First-principles data

* HfSnS2Se2 (Pm, #6), +2% [001] uniaxial strain, lateral dimensions fixed: PBE+D3(BJ) mean NN distance 2.583 angstrom, minimum first-shell distance around Hf 2.491 angstrom, longest Hf–X distance (X = first-shell neighbor) 2.767 angstrom
* KCuNiO2 (Cmcm, #63): PBE+U unit-cell edge length a 3.112 angstrom, cell parameter along the b axis 14.46 angstrom, unit cell dimension c 6.604 angstrom
* MgCo2O4 (Pmmn, #59), -3.6% biaxial (100) strain at constant perpendicular cell length: r2SCAN strain energy 35.83 meV atom⁻¹, avg. in-plane stress (+ = tension) -18.21 GPa
* MoP (I4_1md, #109): PET-OMat-S (machine-learned potential) Hill shear modulus 112.7 GPa, VRH Young's modulus 286.8 GPa, elastic stiffness constant C11 369.9 GPa, elastic stiffness constant C12 158.0 GPa, elastic stiffness constant C13 134.1 GPa, elastic stiffness constant C33 312.1 GPa
* ordered ZnSe0.4Te0.6 (R3m, #160): Stillinger-Weber (force field) cell volume per atom 26.1 Å³ per atom
* Mo4Te3S5 (Cm), -0.5% biaxial strain in the (100) plane: PET-OMat-S+D3(BJ) (machine-learned potential) strain energy 0.663 meV atom⁻¹, avg. in-plane stress (+ = tension) -1.086 GPa
* chalcopyrite LiInTe2, +4.5% biaxial (001) strain at constant perpendicular cell length: PBE (remark: without LO-TO splitting) highest phonon wavenumber at q = 0 (without LO–TO splitting) 247 cm-1
* NbMoS3Se (P3m1, #156): optB88-vdW calculated band gap Eg 0.00 eV
* Mn2Cu3 (I4/mmm, #139): PBEsol magnetic moment 1.47 μB per atom
* zircon-type LuPO4 (I4_1/amd, #141), under 5 GPa pressure: PBEsol cell volume per atom 11.1 Å³ per atom [measured: LuPO4 (I41/amd) at ambient pressure: volume 11.44 Å³/atom (298 K, diffraction)]
* YZrCl2, sheet, +3.6% biaxial strain in its plane: PET-MAD-S 1.6 (machine-learned potential) (remark: without LO-TO splitting) highest phonon wavenumber at q = 0 (without LO–TO splitting) 285 cm-1
* SnGe4Si (P3m1, #156), -0.75% isotropic strain within the (11-20) plane: PBE0 calculated band gap Eg 0.00 eV